According to BEEF-vdW, MgHfIrAl in F-43m has a bulk modulus K of 144 GPa.

At the r2SCAN meta-GGA level, CaB2TiO6 in R-3c (on the lattice of CaB2HfO6) shows a wavenumber of the lowest-lying optical phonon at the Brillouin zone centre (negative if imaginary) of 52.65 cm⁻¹.

In the lab, BaYAgSe3 (Cmcm) shows a volume of 26.36 Å³/atom (diffraction). At the DFT-LDA level, BaYAgSe₃ in Cmcm, No. 63 shows a cell volume per atom of 25 Å³/atom.

At the SOGGA level, Zr2AgCu in P4/mmm (remark: without LO-TO splitting) shows a top zone-centre optical mode of 197 cm⁻¹.

At the MS2 level, SnGeSi in P3m1, No. 156 (remark: doubtful: the gap is so narrow that the bands may be crossed or inverted) shows a computed minimum vertical band gap of 0.043 eV.

At the r2SCAN meta-GGA level, InAl₃P₃As in Pmm2, No. 25 (at 1.5 GPa) shows a wavenumber of the lowest-lying optical phonon at the Brillouin zone centre (negative if imaginary) of 74.67 cm⁻¹, a ⟨ε_∞⟩ of 7.994 and an isotropically averaged refractive index n(λ → ∞) of 2.827.

According to r2SCAN meta-GGA, Hf₂Ta₃Pt in R3̄m, No. 166 has a wavenumber of the lowest-lying optical phonon at the Brillouin zone centre (negative if imaginary) of 82.89 cm⁻¹.

At the DFT (PBEsol) level, Ti₃Bi in Pm3̄n, No. 223 shows a wavenumber of the lowest-lying optical phonon at the Brillouin zone centre (negative if imaginary) of 65.72 cm⁻¹.

At the HSE06 hybrid DFT level, MgMoO₄ in I4₁/amd, No. 141 (remark: doubtful: it includes the strain energy of another functional's geometry) shows a ΔE relative to Cmcm of 83.86 meV/atom.

At the r2SCAN meta-GGA level, Pt₂InF₈ in C2/m, No. 12 (+1% biaxial strain in the (010) plane) shows a density of states within about 0.4 eV of the Fermi energy of 0.215 states/eV per atom.

At the DFT (PBEsol) level, BaSnO₃ in R3̄, No. 148 shows a formation enthalpy of -2.2 eV atom⁻¹.

At the DFT (PBEsol) level, BaSn₂O₃ in C2/c, No. 15 (+1.5% shear strain between [001] and [010]) shows a static dielectric constant κ of 18.

According to PET-OMAD-S (machine-learned potential), AgBGeO₄ in I4̄, No. 82 (remark: without LO-TO splitting) has a top zone-centre optical mode of 902 cm⁻¹.

At the MACE-MPA-0+D3(BJ) (machine-learned potential) level, BeCuP in F-43m shows an arithmetic mean of the Voigt and Reuss shear moduli of 24.25 GPa, a polycrystalline Young's modulus (Hill) of 68.60 GPa, an elastic stiffness c11 of 171.0 GPa, an elastic stiffness c12 of 115.0 GPa, an elastic stiffness c44 of 22.04 GPa and a Poisson's ratio (Voigt–Reuss–Hill average) of 0.414.

At the WC+SOC level, Mg2LiAg in Fm-3m shows a density of states within about 0.2 eV of the Fermi energy of 0.344 states/eV per atom and a Fermi velocity averaged over the Fermi surface of 10.15 10⁵ m/s.

At the r2SCAN meta-GGA level, Rb₃K₃TeS₂Se₃ in R3, No. 146 (-1.5% uniaxial strain along [1-100]) shows a strain energy of 0.566 meV/atom and a uniaxial tensile stress (negative in compression) of -0.319 GPa.